MgGa2Te4 (#82)
functional: HSEsol
energy of formation: -0.6 eV/atom

Rb2KFeF6 (Fm-3m)
functional: r2SCAN
energy of formation: -2.9 eV/atom

MDH (#43)
functional: rVV10
energy of formation: -1.8 eV/atom
expt.: Mg(OH)2 (P-3m1): formation enthalpy -924.66 kJ/mol, or -1.9167 eV/atom (298 K)

cesium beryllium borate fluoride (#155)
functional: r2SCAN+rVV10
energy of formation: -3.1 eV/atom

copper indium ditelluride (#122)
functional: r2SCAN
energy of formation: -0.4 eV/atom
expt.: formation enthalpy -107.1 kJ/mol

Ba3Al2Sn2 (#71)
functional: r2SCAN
energy of formation: -0.6 eV/atom

Na4Hg3O4 (#123)
functional: r2SCAN+rVV10
energy of formation: -1.1 eV/atom

VReO6 (#8)
functional: r2SCAN+rVV10
energy of formation: -2.0 eV/atom

KPb3BiO5 (#129)
functional: r2SCAN+rVV10
energy of formation: -1.3 eV/atom

SrPtBi (Pnma)
functional: r2SCAN
energy of formation: -0.9 eV/atom

TiGa (I41/amd)
functional: r2SCAN
energy of formation: -0.5 eV/atom

Cu2Mn8Se9 (#8)
functional: r2SCAN
energy of formation: -0.8 eV/atom

Li5Mn3N4 (#111)
functional: r2SCAN
energy of formation: -0.6 eV/atom

Gd3AgO5 (#160)
functional: r2SCAN+rVV10
energy of formation: -3.1 eV/atom

Fe2(NH3)2O3 (R32)
functional: r2SCAN
energy of formation: -0.8 eV/atom

K2NiMnCl6 (#123)
functional: r2SCAN+U
energy of formation: -1.7 eV/atom

VMnRhGa (I-4m2)
functional: r2SCAN
energy of formation: -0.4 eV/atom

HfNb3Ge (#139)
functional: r2SCAN
energy of formation: -0.4 eV/atom

Nb2NiIr5 (#123)
functional: r2SCAN
energy of formation: -0.6 eV/atom

NaBeWN3 (#63)
functional: PBE
energy of formation: -0.4 eV/atom

ordered Ba0.5Ca0.5B2O4 (#5)
functional: r2SCAN
energy of formation: -2.9 eV/atom

KLiBeF4 (#159)
functional: r2SCAN
energy of formation: -3.3 eV/atom

chromium antimonate (#109)
functional: PBE+U
energy of formation: -2.0 eV/atom

PdHgSn (#216)
functional: r2SCAN
energy of formation: -0.2 eV/atom

CaLa3Co3C3 (#44)
functional: r2SCAN
energy of formation: -0.1 eV/atom

ordered HgBr1.5Cl0.5 (#26)
functional: r2SCAN+rVV10
energy of formation: -0.6 eV/atom

GdRu4Si3B (P4/nmm)
functional: PBE
energy of formation: -0.6 eV/atom

Ruddlesden-Popper Ba2SnO4 (I4/mmm)
functional: PBE
energy of formation: -2.3 eV/atom

Sm3ZrSb5 (#193)
functional: r2SCAN
energy of formation: -1.1 eV/atom

LaLu2Pt2 (#11)
functional: PBEsol
energy of formation: -1.0 eV/atom

L12 ZrAl3 (Pm-3m)
functional: r2SCAN
energy of formation: -0.5 eV/atom
expt.: ZrAl3 (I4/mmm): formation enthalpy -206 kJ/mol (at 298 K, by solution calorimetry)

Li2AgBiO4 (#12)
functional: r2SCAN
energy of formation: -1.2 eV/atom